Calculated properties

crystal & space group & system & functional & remark & result & measured \\
\hline
Zn$_{4}$Se$_{3}$ & R$\bar{3}$m & - & r2SCAN+D3(BJ) & - & density ρ 6.248 g/cm3; average nearest-neighbour interatomic distance 2.615 Å; cell parameter a 3.702 Å; c lattice constant 33.47 Å; mean distance between the Zn site and its first-shell neighbors 2.629 Å & - \\
Mg3Y2CuAu & C2 & C2 order & optB88-vdW & - & DOS near E$_{F}$ (about ±0.4 eV) 0.619 states/eV per atom & - \\
Zn$_{2}$GeO$_{4}$ (zinc orthogermanate) & R$\bar{3}$ & ε = -3% along [0001], all other strain components zero & rigid-ion Morse (force field) & without LO-TO splitting & highest phonon wavenumber at q = 0 (without LO–TO splitting) 913 cm⁻¹ & unstrained Zn2GeO4 (R-3): highest zone-centre phonon = 802 cm⁻¹ (micro-Raman) \\
ordered Cd$_{0.625}$Zn$_{0.375}$Se$_{0.75}$Te$_{0.25}$ & R3m & - & Stillinger-Weber (force field) & - & cell volume per atom 27.0 Å³/atom & - \\
Cr$_{2}$LaSi$_{2}$ & I4/mmm & uniaxial [110] strain of +0.8% & DFT (PBEsol) & - & average lateral strain -0.193 % & - \\
Sn$_{2}$Mg$_{5}$SrO & Cm & - & DFT-LDA & - & DOS near E$_{F}$ (about ±0.2 eV) 0.328 states/eV per atom & - \\
GaScLa$_{2}$O$_{6}$ & C2/m & in the unit cell of La$_{2}$ScAlO$_{6}$ & evGW0@r2SCAN & - & computed minimum direct band gap 6.157 eV & - \\
NiSmSi & I4$_{1}$md & - & DFT (PBEsol) & - & cell volume per atom 18.6 Å³/atom & - \\